According to r²SCAN+rVV10, the barium mercury antimonide Ba3Hg2Sb4 (C2/m) has a net magnetic moment μ of 0.0 μB per atom.
According to r²SCAN, B2KNbO6 (Cc) has a total (electronic + ionic) dielectric constant of 11.
At the GGA-PBEsol level, zirconium monoarsenide (ZrAs) (Fm-3m) shows a bulk resistivity at room temperature of 35 μΩ-cm. Experiment gives ZrAs (P63/mmc) a resistivity of 393 μΩ cm (powder, 300 K, four-lead).
According to r²SCAN, N21Si17 (C2/m) has a formation energy per atom of -1.2 eV per atom.
At the HSE level, silver selenide (Ag2Se) (Pbcm) shows a theoretical minimum direct band gap of 2.25 eV. Measurements on Ag2Se (β, orthorhombic, P212121) find a band gap of 0.15 eV (bulk).
At the r²SCANh level, Ba2OTe (I-42d) shows a theoretical minimum direct band gap of 3.34 eV and a mass density of 5.20 g/cm^3. Experiment gives Ba2OTe (P4/nmm) a band gap of 2.93 eV (single crystal, optical absorption edge).
At the HSE level, SrMg2N2 (P-3m1) shows a theoretical minimum direct band gap of 2.95 eV, a mass density of 3.83 g/cm^3 and an energy above the convex hull of competing phases of -22 meV atom⁻¹.
At the r²SCAN level, In2O7P2Zn (P-42_1m) shows a formation energy per atom of -1.9 eV per atom.
According to Boltzmann equation in r²SCAN, barium thioaluminate (BaAl2S4) (Cccm) has a wave-like tunneling fraction of the lattice thermal conductivity at 300 K from the Boltzmann transport equation with r2SCAN of 2 %, a Tr(κL)/3 at 300 K from DFT (r2SCAN) and the Boltzmann transport equation of 4.91 W/m·K, a ratio of the largest to the smallest principal lattice thermal conductivity at 300 K calculated with r2SCAN of 4.1, a lattice thermal conductivity along the least conductive direction at 300 K (r2SCAN) of 2.39 W/m·K and an average frequency-normalised phonon broadening at 300 K at the r2SCAN level of 1.5 %.
At the G0W0 with spin-orbit coupling level, the indium rhodium fluoride InRhF6 (R-3) shows a theoretical E_gap of 5.1 eV.
According to r²SCAN+U, Li3CoF5 (P21) has a volume per atom of 9 Å^3/atom.
At the r²SCAN+rVV10 level, ordered ZnTe0.5Se0.5 (R3m) shows a mass density of 5.55 g/cm^3, an energy above the convex hull of competing phases of 31 meV atom⁻¹ and a cohesive energy Ec of 2.79 eV per atom.
According to r²SCAN, intermetallic Sr2AlSn5 (P4/mmm) has a mass density of 6.01 g/cm^3, an energy above the convex hull of competing phases of 158 meV atom⁻¹, a cohesive energy Ec of 3.23 eV per atom and a DOS at the Fermi level of 0.49 per eV per atom.
According to HSE, the cesium scandium oxide CsScO2 (R-3m) has a theoretical E_gap of 3.6 eV.
According to r²SCAN, the radium gold silicide RaAu2Si2 (I4/mmm) has a mass density of 10.05 g/cm^3, an energy above the convex hull of competing phases of 125 meV atom⁻¹, a cohesive energy Ec of 3.86 eV per atom and a DOS at the Fermi level of 0.39 per eV per atom.
According to the Bethe-Salpeter equation (on r²SCAN's bands), Na5O2Cl (R3m) has a Bethe-Salpeter binding energy Eb of the first singlet exciton of 0.603 eV, an energy separation from S1 to the first bright excitonic state of 0.000 meV, a first bright exciton's total oscillator strength of 0.38 per nm³, a first bright exciton's oscillator strength in its most strongly absorbed polarisation of 0.6 per nm³ and an exciton singlet–triplet splitting of 49.8 meV.
At the r²SCAN+rVV10 level, Sc2CuAl (Fm-3m) shows a net magnetic moment μ of 0.0 μB per atom.
At the r²SCAN+rVV10 level, intermetallic ThScIn2Sn4 (P4/mmm) (NSP calculation) shows a mass density of 8.22 g/cm^3, a cohesive energy Ec of 4.12 eV per atom and a DOS at the Fermi level of 0.494 per eV per atom.
According to HSE, BiPSe2S2 (P-1) has a theoretical E_gap of 2.2 eV.
At the r²SCAN level, CdO8P2Th (Pc) shows a shear modulus G of 45 GPa and a modulus of elasticity in tension of 120 GPa.
According to harmonic phonons (r²SCAN+U, with PBE+U's Born charges), the copper chromium fluoride CuCrF6 (R-3) has a lowest optical phonon frequency at Γ from r2SCAN+U (negative if imaginary) of 170 cm⁻¹, a r2SCAN+U wavenumber of the highest optical mode at Γ excluding the non-analytical term of 534 cm⁻¹, a lowest phonon frequency at cell-doubling wave vectors (r2SCAN+U, negative if imaginary) of 99 cm⁻¹, a frequency of the most unstable phonon mode from r²SCAN+U (negative, or 0 if all modes are stable) of 0 cm⁻¹, a highest r2SCAN+U phonon frequency of 555 cm⁻¹ and an average vibrational frequency from r2SCAN with a Hubbard U correction of 315 cm⁻¹.
According to rev-vdW-DF2, the sodium zinc phosphide NaZn4P3 (R-3m) has a volume per atom of 19 Å^3/atom.
At the derived from perturbation theory for the dielectric response (r²SCAN) level, the strontium iridium niobium oxide Sr2IrNbO6 (I4/m) shows a greatest of the three principal refractive indices of 2.60 and a largest principal value of Z*(Nb) of 8.87 e.
At the r²SCAN+rVV10 level, HF·H2O (P3) shows a formation energy per atom of -1.3 eV per atom.